B1 VC
functional: r²SCAN
density of states N(E) averaged over approximately E_F ± 0.2 eV: 0.542 states/eV per atom
average Fermi velocity: 4.869 10⁵ m/s
Hill shear modulus: 231.7 GPa
Young's modulus E in the Hill approximation: 560.5 GPa
C11: 669.4 GPa
C12: 147.9 GPa
experiment: shear modulus = 163 GPa (polycrystal, 298 K), Young's modulus = 434 GPa (B1)

hcp Co (P6_3/mmc)
functional: r²SCAN
density of states N(E) averaged over approximately E_F ± 0.2 eV: 0.777 states/eV per atom
spin polarization ratio near the Fermi energy: -68.45 %
largest on-site spin moment: 1.900 μB
experiment: ordered moment = 1.71 μB (powder, for Co)

monoclinic GePb3 (P2/m)
functional: LDA
density of states N(E) averaged over approximately E_F ± 0.2 eV: 0.539 states/eV per atom

hexagonal Ru2Co intermetallic (P-62m), at the lattice parameters of Ru2Pt
functional: GGA-PBE
density of states N(E) averaged over approximately E_F ± 0.2 eV: 1.269 states/eV per atom
spin polarization ratio near the Fermi energy: -7.78 %
largest on-site spin moment: 1.526 μB

monoclinic Cr3Ru3P2 (chromium ruthenium phosphide) (Pm)
functional: GGA-PBEsol
average volume per atom: 12.4 Å^3/atom

tetragonal Nb4CN2 (I4/mmm)
functional: GGA-PBE
average volume per atom: 12.2 Å^3/atom

tetragonal GaSiTaO6 (P4_2nm), 7.5 GPa
functional: GGA-PBE
average electron effective mass: 0.88 mₑ

tetragonal GaTaO4 (gallium tantalum oxide) (I4_1/amd)
functional: PET-OMAD-S (machine-learned potential)
remark: without LO-TO splitting
highest optical phonon frequency at Γ: 919 cm^-1

orthorhombic SrCl2 (strontium chloride) (Pnnm)
functional: GGA-PBEsol
relative permittivity ε_r (electronic contribution, averaged over directions): 2.652
directionally averaged long-wavelength refractive index: 1.629
experiment: SrCl2 (Fm-3m): refractive index = 1.65 (at 589 nm); SrCl2 (fluorite, Fm-3m): electronic permittivity = 2.72 (low temperature)

MoSe2 (molybdenum selenide), isolated sheet, uniaxial Δa/a_0 = -0.5%, with a the shortest lattice vector
functional: GGA-PBEsol
E_vac − E_CBM: 3.75 eV

cubic GaAl3N4 (gallium aluminum nitride) (P-43m)
functional: GGA-PBE
lowest zone-center optical phonon frequency (negative if imaginary): 241.0 cm^-1
relative permittivity ε_r (electronic contribution, averaged over directions): 4.911

Zr2Ti3N5 (C2/m), +2.4% uniaxial strain along [001]
functional: rVV10
density of states N(E) averaged over approximately E_F ± 0.2 eV: 0.434 states/eV per atom